When Cd2Zn2S3Se (space group R3m) (ε = +3% along [0001], all other strain components zero) is calculated with r2SCANh, the calculated minimum direct energy gap is 1.341 eV. When Hf2SnO6 (space group P-3m1) (with the lattice vectors of Hf2TiO6) is calculated with DFT-PBE, the calculated minimum direct energy gap is 3.285 eV. When Ge2N2O (space group Imm2) (ε = +3% along [010], all other strain components zero) is calculated with HSE06@PBE, the calculated minimum direct energy gap is 3.799 eV. When CsRbZrF6 (space group P-3m1) (+1.5% [1-100] uniaxial strain) is calculated with DFT-PBEsol, the calculated minimum direct energy gap is 6.953 eV. When beta-HGaO2 (space group Pmn21) (+2% biaxial strain in the (001) plane, other dimensions held) is calculated with DFT-r2SCAN, the calculated minimum direct energy gap is 3.655 eV. Experiment gives HGaO2 (α, Pnma) an optical gap of 5.27 eV (direct allowed transition, sol-gel dip-coated film on quartz, UV-VIS absorption). We ran SCAN on a sheet of BP and found that its calculated minimum direct energy gap is 1.138 eV. When M-YTaO4 is calculated with PBE0, the calculated minimum direct energy gap is 6.627 eV. Experimentally, it has an optical gap of 5.0 eV (single crystal, absorption edge from Tauc plots of polarized transmittance). When Al2PAs (space group Cm) is calculated with DFT-PBEsol, the calculated minimum direct energy gap is 1.606 eV. When an atomically thin sheet of GeBiSbTe4 is calculated with HSE06@PBE, the calculated minimum direct energy gap is 0.964 eV. We ran DFT-r2SCAN on In4PAs3 (space group Cm) and found that its calculated minimum direct energy gap is 0.335 eV. We ran GW (G₀W₀@PBE) on wurtzite BAs (space group P63mc) and found that its calculated minimum direct energy gap is 2.741 eV. Measurements on BAs (F-43m) find a smallest direct gap of 4.12 eV (298 K, ellipsometry). We ran DFT-HSE06 on rhombohedral BiFeO3 (space group R3c) and found that its calculated minimum direct energy gap is 3.333 eV and its maximum site-projected spin moment is 3.938 Bohr magnetons. In the lab, BiFeO3 (R3c) shows an ordered moment of 3.9 μB (for Fe, give or take 0.2, including the spin that spreads onto neighbouring oxygen, at 5 K, by inelastic neutron scattering, on a single crystal). When LaTaO4 (space group Cmmm) (on the lattice of YTaO4) is calculated with LAK, the calculated minimum direct energy gap is 3.576 eV. When TaNbN2 (space group C2) (-3.6% [100] uniaxial strain) is calculated with WC, the calculated minimum direct energy gap is 0.290 eV. We ran B3PW91 on AlSb ((001) in-plane biaxial strain of -1.5%) and found that its calculated minimum direct energy gap is 2.986 eV. As measured, unstrained AlSb (F-43m) has a smallest direct gap of 2.3 eV (300 K). We ran PBE0@PBE on vacancy-ordered double perovskite Cs2TeI6 (+1% [111] uniaxial strain) and found that its calculated minimum direct energy gap is 2.811 eV. We ran GLLB-SC on GeSi2 (space group Cm) (-1% [100] uniaxial strain) and found that its calculated minimum direct energy gap is 0.783 eV. When NaInO2 (space group R-3m) ((0001) in-plane biaxial strain of +0.8%) is calculated with revPBE+D3, the calculated minimum direct energy gap is 2.004 eV. When unstrained NaInO2 (R-3m) is measured, the band gap is 3.9 eV (powder). When ZnCdSSe (space group Pm) (+1% [010] uniaxial strain) is calculated with HSE06@PBE, the calculated minimum direct energy gap is 1.870 eV. Experiment gives Cd0.5Zn0.5S0.5Se0.5 (wurtzite, P63mc) a band gap of 2.45 eV (film, 300 K, optical transmission). When AlBN2 (space group Pmn21) is calculated with DFT (LDA), the calculated minimum direct energy gap is 4.738 eV. We ran DFT-r2SCAN on ScInCd2Al2O8 (space group Pm) (at p = 12 GPa) and found that its calculated minimum direct energy gap is 2.006 eV. We ran HSE06@PBE on W2MoO9 (space group Cmmm) and found that its calculated minimum direct energy gap is 2.578 eV. When MgLi2SiS4 (space group Pmn21) is calculated with r2SCAN+D4, the calculated minimum direct energy gap is 3.817 eV. We ran HSE06@PBE on InGa2P3 (space group P3m1) (-2% uniaxial strain along [0001]) and found that its calculated minimum direct energy gap is 1.825 eV.